DFT results

tetragonal MgSnGe2O4 [I4mm, #107] (P = 1 GPa) was studied in r²SCAN0, where its calculated electronic band gap equals 2.50 eV.
Within PBEsol, YAgOSe [R3m] is found to have a unit cell dimension a of 3.802 Å, a c lattice constant of 17.36 Å, a calculated density of 6.687 g/cm3, an average nearest-neighbor distance ⟨dNN⟩ of 2.440 Å, a minimum first-shell distance around Y of 2.273 Å and a maximum first-shell Y–neighbour separation r_max of 2.273 Å.
Within PET-MAD-S 1.6 (machine-learned potential), trigonal Pt6GeSi2 [P31m, #157] (P = 4 GPa) is found to have a cell volume per atom of 14.8 Å³ per atom.
Within PBE, cubic platinum monogermanide [P213, #198] is found to have a calculated density of 13.22 g/cm3, an average nearest-neighbor distance ⟨dNN⟩ of 2.595 Å, a unit cell dimension a of 5.123 Å and a ⟨d⟩ from the Pt site to its 13 NNs of 2.994 Å.
LiNbO2 [P63/mmc] was studied in GLLB-SC, where its effective mass of electrons equals 1.83 m₀.
Within WC, a nanosheet of ordered WSe1.5S0.5 (uniaxial strain εxx = +1%, x ∥ shortest lattice vector) is found to have an E_vac − E_VBM of 5.42 eV.
tetragonal CaHgSn2 [P4/mmm, #123] was studied in PBEsol+D3(BJ), where its calculated electronic band gap equals 0.00 eV.
orthorhombic CoNiGeSi [Pmmm, #47] (P = 6 GPa) was studied in MACE-MPA-0 (machine-learned potential), where its cell volume per atom equals 11.3 Å³ per atom.
Within PBEsol, cubic lithium hydride [Fm-3m, #225] is found to have a ΔHf of -0.46 eV/atom. Experiment gives it a formation enthalpy of -90.5 kJ/mol (powder, tabulated standard enthalpy of formation).
trigonal TaSn2S4Se2 [P-3m1, #164] was studied in PBE+D3(BJ), where its N(E) within ~0.2 eV of EF equals 0.253 states/eV per atom.
21R-silicon carbide [R3m, #160] (ε_biax = +1.6% in the (0001) plane) was studied in Tersoff (force field), where its strain energy Es equals 9.497 meV atom⁻¹ and its average in-plane stress (tensile positive) equals 8.909 GPa.
Within PBE0@PBE, rhombohedral ordered Li0.5Na0.5Cl0.5Br0.5 [R3m, #160] (ε_biax = +1.5% in the (0001) plane) is found to have a calculated direct band gap of 6.391 eV.